Calculated properties

ordered In₀.₄Ga₀.₆N (R3m)
functional: DFT (LDA)
volume per atom: 12.8 A^3/atom

Ta2S5 (Cmmm)
functional: DFT-PBE
N(E) within ~0.2 eV of E_F: 0.537 states/eV per atom

Hf₂ZrGeO₈ (Amm2)
functional: DFT-PBE
ρ: 7.953 g/cm^3
average distance from each atom to its closest neighbor: 1.968 Å
lattice parameter a: 3.625 Å
b: 6.918 Å
lattice parameter c: 10.81 Å
average of the 4 shortest interatomic distances from the Ge site: 1.914 Å

AgCrS₂ (R3m), under uniaxial strain of -1% in the [0001] direction
functional: DFT-PBE
volume per atom: 18.4 A^3/atom
measured: unstrained AgCrS2 (R3m): volume = 18.11 Å³/atom (diffraction)

ordered Ge₂.₅Si₀.₅N₄ (I4̄), biaxially strained by -3% in the (001) plane
functional: DFT-PBE
average in-plane stress (σ_xx + σ_yy)/2 (tensile > 0): -7.379 GPa

Hf₃NbN₄ (R3̄m)
functional: DFT-PBE
volume per atom: 11.4 A^3/atom

hexagonal diamond (C)
functional: PET-OMat-S (machine-learned potential)
remark: doubtful: it includes the strain energy of another functional's geometry
ΔE (vs. R3̄m phase): 138.1 meV/atom

ordered Hf₀.₅Zr₀.₅O₂ (Cmmm)
functional: PBE0@PBE
calculated lowest direct band-gap energy E_dir: 6.405 eV

Mg₅S₂Se₂Te (R3m)
functional: RPBE
volume per atom: 28.2 A^3/atom

Ba₃HfTi₂O₉ (Amm2)
functional: DFT-PBE
calculated lowest direct band-gap energy E_dir: 2.318 eV

CaMgPBr (R3m)
functional: PBE+D3(BJ)
electron band mass: 0.50 m₀

TaSbO₅ (I4mm)
functional: PET-MAD-S 1.6 (machine-learned potential)
volume per atom: 18.3 A^3/atom

rock-salt BaS
functional: DFT-r2SCAN
melting point: 2336 K
measured: melting point = 2230 °C, or 2503 K

ThGa₂ (I4₁/amd)
functional: DFT-PBEsol
remark: without LO-TO splitting
highest optical phonon frequency at Γ: 269 1/cm

21R-SiC (R3m), +1% biaxial strain in the (0001) plane
functional: DFT-PBEsol
volume per atom: 10.5 A^3/atom
measured: unstrained SiC (P3m1): volume = 10.33 Å³/atom (diffraction)

ScInO₃ (R3c)
functional: PET-OMAD-S (machine-learned potential)
volume per atom: 12.2 A^3/atom

ordered Zr₀.₂₅Hf₀.₇₅O₂ (P2/m)
functional: MACE-MPA-0 (machine-learned potential)
remark: without LO-TO splitting
highest optical phonon frequency at Γ: 745 1/cm

ordered In₀.₈Ga₀.₂Bi (R3m), biaxially strained by +0.75% in the (0001) plane
functional: PBE+D3(BJ)
volume per atom: 38.1 A^3/atom

PbSb2O6-type CaSb₂O₆
functional: revTPSS
calculated electronic band gap: 3.02 eV
measured: band gap = 5.0 eV (powder, optical)

La₂ZrTiO₇ (Cmc2₁)
functional: MACE-MPA-0 (machine-learned potential)
volume per atom: 14.1 A^3/atom

ordered Ta₀.₇₅Nb₀.₂₅C (C2/m)
functional: DFT (LDA)
E_form: -0.72 eV per atom

AlVO₂Se₂ (P6̄m2), at 6 GPa
functional: LDA+U
magnetic moment: 0.15 μB per atom

wurtzite InN (P63mc), at 3 GPa
functional: PBE+D3(BJ)
minimum optical phonon frequency ω_min at the Γ point (imaginary modes negative): 80.41 1/cm

ordered Hf₀.₅Ti₀.₅O₂ (P4/mmm)
functional: DFT-r2SCAN
remark: without LO-TO splitting
highest optical phonon frequency at Γ: 716 1/cm

CuAu-ordered In₀.₅Ga₀.₅P (P4̄m2)
functional: DFT-PBE
stiffness matrix element C33: 104.6 GPa
stiffness matrix element C44: 50.15 GPa
Poisson's ratio ν_H in the Hill approximation: 0.255
Vickers hardness H_V from an empirical formula: 5.912 GPa
longitudinal wave velocity of the polycrystalline aggregate: 5.232 km/s
transverse acoustic velocity v_T in polycrystalline form: 3.001 km/s

ordered Mg₀.₄Zn₀.₆O (Imm2)
functional: DFT (LDA)
volume per atom: 11.5 A^3/atom

Ag₂TaNbO₆ (R3̄), under uniaxial strain of +1% in the [0001] direction
functional: HSE06@PBE
calculated lowest direct band-gap energy E_dir: 3.477 eV

ordered Mg₀.₅Zn₀.₅O (Pmn2₁), under uniaxial strain of +3% in the [010] direction
functional: PBE+D3(BJ)
remark: doubtful
m_h* (harmonic average over directions): 0.927 m₀

NiFe (Cm), biaxially strained by -2% in the (001) plane
functional: MEAM (force field)
volume per atom: 11.3 A^3/atom
measured: unstrained NiFe (P4/mmm): volume = 11.49 Å³/atom (diffraction)

MoAs (I4₁md)
functional: DFT-r2SCAN
minimum optical phonon frequency ω_min at the Γ point (imaginary modes negative): 121.8 1/cm

WSeTe (P63mc)
functional: PBE+D3(BJ)
remark: without LO-TO splitting
highest optical phonon frequency at Γ: 280 1/cm

MoHf2C3 (P63mc), +4.5% uniaxial strain along [11-20], other dimensions held
functional: DFT-PBEsol
average distance from each atom to its closest neighbor: 2.076 Å
min. Hf–1NN distance: 2.153 Å
d_max from Hf to its first coordination shell: 2.319 Å